Calculated properties

AgCd8Zn3Te12 (silver cadmium zinc telluride) (P1) | DFT-r2SCAN | cell volume per atom: 33.1 Å3/atom
Al8Ga7BiAg16Se32 (I-4) | HSEsol | cell volume per atom: 24.5 Å3/atom
ZnTlAsO4 (P2_1) | DFT-HSE06 | cell volume per atom: 16.7 Å3/atom
ThRh2Ge2 (thorium rhodium germanide) (I4/mmm) | DFT-r2SCAN | cell volume per atom: 18.1 Å3/atom
AgMgGaSe3 (silver magnesium gallium selenide) (Cm) | r²SCAN+rVV10 | cell volume per atom: 25.1 Å3/atom
antiperovskite Ca3BiN (Pm-3m) | r²SCAN+rVV10 | cell volume per atom: 23.0 Å3/atom [experiment: volume = 23.36 Å³/atom (diffraction)]
ordered Mg0.8Hg0.2S (R3m) | DFT-r2SCAN | cell volume per atom: 23.3 Å3/atom
Ta2Hf2CN3 (C2/m), without spin polarization | DFT-r2SCAN | cell volume per atom: 11.3 Å3/atom